Simulation summary

Mg2SnGeO6 (R3)
functional: rigid-ion Morse (force field)
Voigt–Reuss–Hill shear modulus: 78.96 GPa
Hill Young's modulus E_H: 204.3 GPa
elastic stiffness c11: 328.7 GPa
elastic stiffness c12: 130.4 GPa
elastic stiffness c13: 85.16 GPa
elastic stiffness c33: 251.3 GPa

TiSSe (P3m1, no. 156), lattice parameters set to ZrSSe values
functional: WC
calculated band gap: 0.2 eV

PdNiSi2 (Pmn21)
functional: DFT-PBEsol
DOS within ~0.2 eV of E_F: 0.248 states/eV per atom

BST 50/50 (BaSrTi₂O₆) (Pmm2, no. 25), uniaxial strain ε = +0.75% along [100]
functional: DFT-PBEsol
first-shell Ba bond distance (max.): 2.872 Å
mean strain normal to the load axis: -0.241 %

Zn₃Cd₃SSe₅ (P3m1, no. 156)
functional: DFT-PBEsol
effective mass of electrons: 0.08 m_0

Mg₃S₂Se (P3̄m1, no. 164), +1% (112̄0) biaxial strain
functional: PBE+D3
calculated direct band gap: 2.908 eV

ZrHf₂CN₂ (P3̄m1, no. 164), uniaxial strain ε = +1% along [0001]
functional: PET-OMat-S (machine-learned potential)
mean atomic volume: 12 Å³ per atom

Al₄P₂AsSb (Cm, no. 8)
functional: DFT-HSE06
calculated band gap: 1.4 eV

phosphorus(III) iodide (PI₃) (R3̄, no. 148), at 2 GPa
functional: r2SCAN+D3(BJ)
length of lattice vector a: 6.838 Å
c: 19.98 Å
ρ: 5.070 g/cm³
relative change in volume ΔV/V_0: -14.87 %
experiment: PI3 (hexagonal, P63) at ambient pressure: density = 4.18 g/cm³ (X-ray density)

CPb₉ (I4̄, no. 82)
functional: LAK
calculated band gap: 0.0 eV

VPtTe4 (P2/m)
functional: DFT-PBEsol
shortest bond length from V to its first coordination sphere: 2.680 Å
first-shell V bond distance (max.): 2.711 Å

lanthanum hexaboride (LaB₆) (Pm3̄m, no. 221), at 6 GPa
functional: MACE-MPA-0 (machine-learned potential)
lowest optical phonon frequency at Γ (imaginary shown as negative): 176.5 cm⁻¹

GeSi₂C₂Sn (Cm, no. 8), (100) plane strained biaxially by +1.5%, remaining dimensions unchanged
functional: DFT-PBE
DOS within ~0.2 eV of E_F: 0.089 states/eV per atom
strain energy per atom: 5.781 meV/atom
average in-plane stress (σ_xx + σ_yy)/2 (tensile > 0): 4.044 GPa

Al₂Ga₃InP₆ (P3m1, no. 156)
functional: DFT-PBEsol
effective mass of electrons: 0.38 m_0

Co₆ZrGe₃Si₃ (P6̄m2, no. 187), uniaxial strain ε = -0.8% along [11̄00]
functional: MACE-MPA-0 (machine-learned potential)
strain energy per atom: 0.637 meV/atom
uniaxial stress σ (positive in tension): -1.999 GPa

MoPtS₄ (P3̄m1, no. 164)
functional: rev-vdW-DF2
mean atomic volume: 18 Å³ per atom

NiFeN (P4/mmm, no. 123), +0.5% (001) biaxial strain
functional: DFT-PBE
length of lattice vector a: 2.819 Å
c: 3.715 Å
ρ: 7.229 g/cm³
avg. NN distance r_NN: 1.903 Å
shortest bond length from Ni to its first coordination sphere: 1.857 Å
first-shell Ni bond distance (max.): 1.857 Å
experiment: unstrained NiFeN (filled-up AuCu I type (tP3), P4/mmm): a = 2.83, c = 3.713 Å

TiMoSTe3 (P3m1), -0.75% uniaxial strain along [0001]
functional: rev-vdW-DF2
length of lattice vector a: 3.547 Å
c: 13.40 Å
ρ: 6.354 g/cm³
avg. NN distance r_NN: 2.646 Å
shortest bond length from S to its first coordination sphere: 2.420 Å
first-shell S bond distance (max.): 2.420 Å

1T-PtSe2 (P-3m1), +1% biaxial strain in the (0001) plane
functional: PBE+D3(BJ)
mean atomic volume: 20 Å³ per atom
experiment: unstrained PtSe2 (P-3m1): volume = 20.18 Å³/atom (diffraction)

ZrVSe2Te2, sheet
functional: DFT-PBEsol
spin polarization near E_F: 62.06 %
maximum local spin moment: 1.293 μB

Pd (Fm-3m)
functional: AM05
mean atomic volume: 15 Å³ per atom
experiment: volume = 14.75 Å³/atom (diffraction)

In4Se3S (R3m), at 1 GPa
functional: r2SCAN+D3(BJ)
calculated direct band gap: 0.660 eV

ordered Ge₀.₂Si₀.₈ (R3m, no. 160)
functional: DFT-PBEsol
effective mass of electrons: 0.27 m_0

Al₃CuPtTi (Amm2, no. 38), at 3 GPa
functional: DFT-PBEsol
mean atomic volume: 14 Å³ per atom